At the DD-PBE0 level, ZnAlSbSe [R3m] shows a calculated Eg (direct) of 0.836 eV.
According to LAK, Ti2RuFeO6 [Cm] has a calculated Eg of 0.0 eV.
According to rVV10, C4H6 [C2/m] ((001) biaxial strain, ε∥ = -2.25%, ε⊥ = 0) has a calculated Eg (direct) of 4.683 eV.
According to r²SCAN, Sc5Ni4Ga [P4/mmm] has an E_form of -0.5 eV/atom.
According to SevenNet-l3i5 (machine-learned potential), Nb3Co2PtSi3 [P3m1] has a V/N of 16 A^3/atom.
At the r²SCAN level, In4Ga2P3As3 [P-4m2] shows an a-axis length of 4.134 Å, a length of lattice vector c of 17.64 Å, a theoretical density of 5.047 g cm⁻³ and an average distance from each atom to its closest neighbor of 2.514 Å.
According to LDA, CdGeSe [P3m1] has an elastic stiffness c13 of 51.50 GPa, an elastic stiffness c33 of 91.90 GPa, an elastic stiffness c44 of 41.10 GPa, an isotropic Poisson ratio (VRH) of 0.311, a polycrystalline longitudinal elastic wave velocity vl of 3.762 km/s and a polycrystalline transverse sound velocity of 1.972 km/s.
According to r²SCAN, BaSrRh2O6 [P3m1] (+2.4% biaxial strain parallel to (0001)) has a V/N of 15 A^3/atom.
According to HSE06@PBE, SiP2O7 [P6_3/m] has a calculated Eg of 8.1 eV.
According to r²SCAN, A15 Nb3Ge (-1.5% biaxial strain parallel to (111)) (remark: doubtful: the cells may differ in a second way, such as a distortion that only some of them made, so their differences needn't come from the stated change) has an electronic DOS in a window of about ±0.2 eV centered on the Fermi energy of 1.208 states/eV per atom, a strain-induced change in total energy of 3.934 meV atom⁻¹ and an average in-plane stress (tensile positive) of -3.585 GPa.
At the HSE06 level, La4RhAg3 [Pmm2] (-0.75% biaxial strain in the (100) plane) shows an electronic DOS in a window of about ±0.2 eV centered on the Fermi energy of 0.646 states/eV per atom, a strain-induced change in total energy of 0.611 meV atom⁻¹ and an average in-plane stress (tensile positive) of -0.463 GPa.
According to Stillinger-Weber (force field), Hg4ZnSe2Te3 [R3m] (under +1.5% shear between [0001] and [1-100]) has a strain-induced change in total energy of 0.332 meV atom⁻¹ and a shear stress of 0.236 GPa.
At the PBEsol level, Li2LaRuO6 [Fm-3m] shows an electronic DOS in a window of about ±0.2 eV centered on the Fermi energy of 0.376 states/eV per atom.
At the r²SCAN level, Ga4As3Bi [Amm2] (Pm order) shows an a-axis length of 4.122 Å, a b of 8.263 Å, a length of lattice vector c of 11.70 Å, a theoretical density of 5.936 g cm⁻³ and an average distance from each atom to its closest neighbor of 2.491 Å.
At the SevenNet-0 (machine-learned potential) level, MgHfPd2 [Fm-3m] shows a polycrystalline longitudinal elastic wave velocity vl of 3.804 km/s, a polycrystalline transverse sound velocity of 1.212 km/s and a Debye temperature from elastic wave velocities of 158.6 K.
At the PBEsol level, SrBiFeZrO6 [R3] (remark: not the ground state) shows an E_form of -2.3 eV/atom.
According to r²SCAN, Mg4Rh2PtAu [R-3m] (-1% biaxial strain parallel to (0001)) has a V/N of 15 A^3/atom.
At the r²SCAN level, CoGe2 [Cmce] ([100] axis strained by +2%, remaining dimensions unchanged) shows an electronic DOS in a window of about ±0.4 eV centered on the Fermi energy of 0.408 states/eV per atom, a strain-induced change in total energy of 4.041 meV atom⁻¹ and an applied uniaxial stress (σ > 0 for tension) of 4.607 GPa.
When Cu2ZnI4 (I-42m) is measured, the band gap is 3.1 eV (film, optical absorption). At the HSE06 level, Cu2ZnI4 [Fmm2] shows a calculated Eg of 3.1 eV.
According to HSE06, PtPdV6Si4 [Pm] (-2% uniaxial strain along [010]) has a calculated Eg of 0.0 eV.
At the rev-vdW-DF2 level, PtSeS [P2/m] (ordered P2/m structure with 67% unlike-atom pairs) (remark: doubtful: the gap is so narrow that the bands may be crossed or inverted) shows a calculated Eg of 0.1 eV.
At the HSE06+D3 level, C2N4O4S3 [C2/c] shows a calculated Eg of 2.8 eV.
According to HSE06, Fe9Al2Zn [P-3m1] has an electronic DOS in a window of about ±0.4 eV centered on the Fermi energy of 0.454 states/eV per atom, a spin polarization P close to the Fermi level of -47.24 % and a highest spin moment of any atom of 3.087 μB.
According to PBEsol, LiIrPb2O6 [R3] has an elastic stiffness c33 of 58.27 GPa, an elastic stiffness c44 of 29.32 GPa, an isotropic Poisson ratio (VRH) of 0.288, a polycrystalline longitudinal elastic wave velocity vl of 3.357 km/s, a polycrystalline transverse sound velocity of 1.833 km/s and a Debye temperature from elastic wave velocities of 262.2 K.
At the PET-OMat-S (machine-learned potential) level, InGa5B2Sb8 [R3m] shows a Voigt–Reuss–Hill shear modulus of 26.91 GPa, a VRH-averaged elastic modulus E of 68.41 GPa, an elastic stiffness c11 of 83.93 GPa, an elastic stiffness c12 of 30.81 GPa, an elastic stiffness c13 of 28.19 GPa and an elastic stiffness c33 of 107.7 GPa.
According to HSE03, UCu2P2O10 [C2/m] (+1% biaxial strain parallel to (010)) has a calculated Eg of 3.5 eV.
At the SG4 level, Zr2MnCu [Immm] (-1.5% biaxial strain parallel to (001)) shows an electronic DOS in a window of about ±0.4 eV centered on the Fermi energy of 0.872 states/eV per atom, a strain-induced change in total energy of 4.753 meV atom⁻¹ and an average in-plane stress (tensile positive) of -2.908 GPa.
According to r²SCAN, Mn3Fe2Pt [P3m1] (remark: not the ground state) has a polycrystalline transverse sound velocity of 2.128 km/s and a Debye temperature from elastic wave velocities of 292.6 K.
According to r²SCAN+D3(BJ), CdClI [C2/m] has an E_form of -1.2 eV/atom.
At the rVV10 level, C5H8Se3 [C2/c] (remark: doubtful) shows a direction-averaged hole mass mh (harmonic mean) of 1.669 mₑ.
According to DD-r²SCANH, C7H11NO4 [P2_1] (at 2 gigapascals) has a calculated Eg of 8.3 eV.
At the sX-LDA level, K4Na2SbBi [P-6m2] shows a calculated Eg (direct) of 0.336 eV.